Calculated properties

Zn2MgS3 (space group P63mc) by optB88-vdW => calculated lowest direct band-gap energy E_dir 2.342 eV
CaIrO3-type magnesium metasilicate, +2% uniaxial strain parallel to [010] by WC => calculated lowest direct band-gap energy E_dir 4.593 eV; vs measured: unstrained MgSiO3 (enstatite, Pbca): band gap 8.8 eV (300 K, normal-incidence specular reflectance)
AlGaAg2Se4 (space group I-4) by DD-r²SCANH => calculated lowest direct band-gap energy E_dir 2.176 eV
TiBaP2S8 (space group P-3), +3% biaxial strain parallel to (0001) by HSE => calculated lowest direct band-gap energy E_dir 1.732 eV
Cd4SSe2Te (space group R3m), -2% biaxial strain parallel to (10-10) by HISS => calculated lowest direct band-gap energy E_dir 1.140 eV, elastic strain energy 5.752 meV atom⁻¹, mean in-plane normal stress in the tension-positive convention -1.587 GPa
ordered Ge0.25Si0.75 (space group Pmn21) by HSE => calculated lowest direct band-gap energy E_dir 1.194 eV
ordered GaP0.5Sb0.5 (space group Cm), at the lattice parameters of Ga2AsSb by HSE => calculated lowest direct band-gap energy E_dir 0.697 eV
Al2Bi2BaO7 (space group R32), -0.75% biaxial strain parallel to (0001) by HSE => calculated lowest direct band-gap energy E_dir 4.782 eV, elastic strain energy 0.902 meV atom⁻¹, mean in-plane normal stress in the tension-positive convention -1.090 GPa
Ag2GeTe2Se (space group Cmc21), on the lattice of Ag2GeTe2S by r²SCAN => calculated lowest direct band-gap energy E_dir 0.457 eV
ordered ZnS0.5Te0.5 (space group R3m), shear strain of +1.8% between the [0001] and [1-100] directions by r²SCAN+rVV10 => calculated lowest direct band-gap energy E_dir 0.763 eV
fluorite-type barium fluoride, (001) biaxial strain, ε∥ = -3%, ε⊥ = 0 by GLLB-SC => calculated lowest direct band-gap energy E_dir 12.71 eV; vs measured: unstrained BaF2 (Fm-3m): smallest direct gap 11.0 eV (far-UV reflectance)
ordered Mg0.5Zn0.5O (space group P-6m2) by DD-RSH-CAM => calculated lowest direct band-gap energy E_dir 5.439 eV; vs measured: Mg0.5Zn0.5O (alloy, P63mc): band gap 4.5 eV (film)
Zn5CdS6 (space group P-4m2) by DFT-LDA => calculated lowest direct band-gap energy E_dir 1.578 eV
LiNa2O3 (space group Cm) by PBE0 => calculated lowest direct band-gap energy E_dir 4.369 eV
Zn2Cd3Se4Te (space group Cm), pressure: 4 GPa by GGA-PBEsol => calculated lowest direct band-gap energy E_dir 0.681 eV
ZnPb2I6 (space group P-31m), at the lattice parameters of Pb2CdI6 by r²SCAN+rVV10 => calculated lowest direct band-gap energy E_dir 2.746 eV
rhombohedral aluminium carbide, -0.75% biaxial strain parallel to (11-20) by r²SCAN => calculated lowest direct band-gap energy E_dir 2.359 eV
Bi4Ir4TeSe3 (space group R3) by HSE => calculated lowest direct band-gap energy E_dir 1.488 eV
Li2HfCl6 (lithium hafnium chloride) (space group R-3) by HSE06+D3 => calculated lowest direct band-gap energy E_dir 5.696 eV
Pb5SrTe6 (space group C2/m) by HSE => calculated lowest direct band-gap energy E_dir 1.573 eV
ordered Sc0.5Al0.5N (space group P4/mmm), +0.8% biaxial strain parallel to (001) by HSE => calculated lowest direct band-gap energy E_dir 1.834 eV
InAg2BS4 (space group I-4) by GW (G₀W₀@HSE06) => calculated lowest direct band-gap energy E_dir 2.661 eV
ordered Mg0.8Zn0.2O (space group I4/m), +0.5% biaxial strain parallel to (100) by DD-PBE0 => calculated lowest direct band-gap energy E_dir 6.683 eV
ZnSe (zinc(II) selenide) (space group P3m1) by GGA-PBEsol => calculated lowest direct band-gap energy E_dir 1.245 eV; vs measured: ZnSe (zincblende, F-43m): band gap 2.82 eV (direct)
Li2GeMoN4 (space group I-4), +2% biaxial strain in the (001) plane, other dimensions held by optB88-vdW => calculated lowest direct band-gap energy E_dir 1.664 eV
In2ScN3 (space group P-3m1), -0.5% biaxial strain parallel to (0001) by PBE0 => calculated lowest direct band-gap energy E_dir 2.923 eV
LiNaS (space group P42/mmc) by DFT-LDA => calculated lowest direct band-gap energy E_dir 2.892 eV
AlYCO (space group R-3m) by rSCAN => calculated lowest direct band-gap energy E_dir 1.419 eV
Tl2LaAcSe2S2 (space group P2/m), shear strain of +0.75% between the [010] and [100] directions by GGA-PBEsol => calculated lowest direct band-gap energy E_dir 1.872 eV
BaZrN2 (space group P4/nmm) by r²SCAN => calculated lowest direct band-gap energy E_dir 1.456 eV; vs measured: smallest direct gap 1.99 eV (298 K, diffuse reflectance)
GeAs2Te4 (space group R-3m) by r²SCAN+rVV10+SOC => calculated lowest direct band-gap energy E_dir 0.322 eV
C4O6 (space group P21/c), pressure: 8 GPa by HISS => calculated lowest direct band-gap energy E_dir 5.707 eV